PbBr2 (space group P3m1) was studied in rVV10, where its calculated maximum gap around the Fermi energy equals 2.224 eV and its calculated occupied-unoccupied gap equals 2.224 eV. As measured, PbBr2 (Pnma) has an optical gap of 3.97 eV (8 K, polarized reflectance). A neutral phosphorus vacancy in cubic IrSrP (space group #198) (periodic cell with 24 atoms) was studied in r2SCAN+rVV10, where its mean density of states in a window of roughly ±0.4 eV centred on E$_{F}$ equals 0.390 states/eV per atom. B2 AlRu was studied in AM05, where its mean density of states in a window of roughly ±0.4 eV centred on E$_{F}$ equals 0.732 states/eV per atom. Within LDA, the (010) surface of Zr3TiN2 (space group Amm2) (11.5 Å film) is found to have a vacuum work function of 3.63 eV.